Simulation summary

At the PBEsol level, MgCdZnSe3 (P3m1) shows a lattice constant a of 4.160 Å, a lattice constant c of 10.23 Å, a density of 4.757 g/cm³ and a mean distance to the nearest neighbour of 2.514 Å.

According to PBEsol, Ti2TaVC4 (C2/m) has a density of states within about 0.2 eV of the Fermi level of 0.368 states/eV per atom.

At the PBEsol level, hcp Ti shows a lowest optical phonon at the zone centre (negative if imaginary) of 127.9 cm⁻¹.

According to PBE, MnS (R-3m) (+1.6% uniaxial strain along [0001]) has a lattice constant a of 3.625 Å, a lattice constant c of 8.962 Å, a density of 4.249 g/cm³, a mean distance to the nearest neighbour of 2.571 Å, a shortest distance from Mn to its first shell of neighbours of 2.571 Å and a longest distance from Mn to its first shell of neighbours of 2.571 Å. In the lab, unstrained MnS (Fm-3m) shows a density of 4 g/cm³ (green form).

At the PBE level, tetragonal CrNbO4 (I41md, tetragonal) (in the unit cell of VNbO4) shows a net magnetic moment of 0.5 μB/atom.

At the HSE06@PBE level, an ultrathin sheet of ordered SnS0.5Se1.5 (remark: doubtful) shows an electron affinity of 5.2 eV.

At the MACE-MPA-0 (machine-learned potential) level, InGa2SbAs2 (P3m1) shows a bulk modulus of 51 GPa.

At the r²SCAN level, Mn5Si3-type Y5Si3 (-0.5% uniaxial strain parallel to [0001]) shows a theoretical band gap of 0.0 eV. In the lab, unstrained Y5Si3 (P63/mcm) shows a band gap of 0 eV (a metal, no gap).

At the optB88-vdW level, CdLa2P2Te (P-6m2) shows a mean electron effective mass of 0.61 m_e.

At the r²SCAN level, Heusler AuCuZn2 shows a formation energy of -0.2 eV/atom.

At the WC level, tetragonal ordered Al0.5In0.5N (P4/nmm, tetragonal) shows a theoretical band gap of 1.3 eV. As measured, Al0.5In0.5N (alloy, wurtzite, P63mc) has an optical gap of 2.56 eV (film, sputtered on sapphire, degenerate n-type 10^20-10^21 cm-3, Burstein-Moss shifted).

According to PBEsol, Mg2Sn (P63/mmc) (on the lattice of Ti2Sn) (remark: doubtful) has a density of states within about 0.2 eV of the Fermi level of 0.240 states/eV per atom and a Drude plasma energy (in the basal plane) of 5.690 eV.

According to PBE+D3(BJ), trigonal ordered W0.5Mo0.5SSe (P3m1, trigonal) (biaxially strained by +1.5% in the (0001) plane) has a volume of 19 Å³/atom.

According to vdW-DF, trigonal ordered In0.5Ga0.5N (P3m1, trigonal) (remark: without LO-TO splitting) has a highest zone-center phonon frequency of 587 cm-1.

According to PBE, orthorhombic ordered SrHf0.5Ti0.5O3 (Amm2, orthorhombic) has a longest distance from O to its first shell of neighbours of 2.083 Å.

According to PBEsol, tetragonal W2MoO9 (P4/mmm, tetragonal) has a volume of 14 Å³/atom.

According to PBE, tetragonal ordered PbZr0.5Ti0.5O3 (P4mm, tetragonal) (-3% strain along [001], no Poisson relaxation) (remark: doubtful) has a static dielectric constant of 114. Experimentally, PbZr0.5Ti0.5O3 (tetragonal perovskite, mainly c-axis oriented, slight rhombohedral content, P4mm) has a static permittivity of 250 (film, along c, 300 K, LCR meter).

According to PBE, Co3NiPt4 (Im-3m) has a formation energy of 0.1 eV/atom.

At the r²SCAN level, an ultrathin sheet of PtSe (in the unit cell of PtTe) shows a mean distance to the nearest neighbour of 2.499 Å, a height between the outermost atoms of 3.557 Å and a mean distance from the Se site to its 3 nearest neighbours of 2.499 Å.

According to LDA, rhombohedral Cs2Sc2SO3 (R-3m, rhombohedral) (remark: doubtful) has a hole mass (harmonic mean over directions) of 1.797 m_e.

According to PBE, cubic VFe2Al (Fm-3m, cubic) (biaxially strained by +1% in the (110) plane) has a volume of 12 Å³/atom.

According to r²SCAN, monoclinic Zr6TiGeO16 (C2, monoclinic) has a hole mass (harmonic mean over directions) of 1.911 m_e.

At the r²SCAN level, tetragonal ordered Ge0.25Si0.75 (P-4m2, tetragonal) (remark: without LO-TO splitting) shows a highest zone-center phonon frequency of 494 cm-1. Measurements on Ge0.25Si0.75 (diamond-type random alloy, Fd-3m) find a highest zone-centre phonon of 502 cm⁻¹ (film, 300 K, Raman scattering).

According to RPBE, a sheet of MoReS4 (+2.4% biaxial strain in its plane) has a work function of 4.3 eV.